* hexagonal SiAs₂Se₅ (space group P6₃/mmc): r²SCAN+rVV10 V/N 24.2 Å³/atom
* rhombohedral PtGe₃ (space group R3̄m): r2SCAN V/N 19.8 Å³/atom
* tetragonal PtTe (space group P4₂/mmc): r2SCAN V/N 26.6 Å³/atom; vs expt.: PtTe (P63/mmc): volume = 19.93 Å³/atom (diffraction)
* hexagonal Be₁₉SiO₂N₁₀ (space group P6₃/mmc): r2SCAN V/N 7.2 Å³/atom
* HgInSbTe (space group Cmmm): r²SCAN+rVV10 V/N 36.8 Å³/atom
* cubic In₄C₄PH₁₂ClF₁₂ (space group F4̄3m): r2SCAN V/N 11.1 Å³/atom
* Ca2YFe4Cu2Ge6 (space group I4/mmm): r2SCAN V/N 17.0 Å³/atom
* hexagonal TiV₂O₄ (space group P6₃mc): r²SCAN+U V/N 11.2 Å³/atom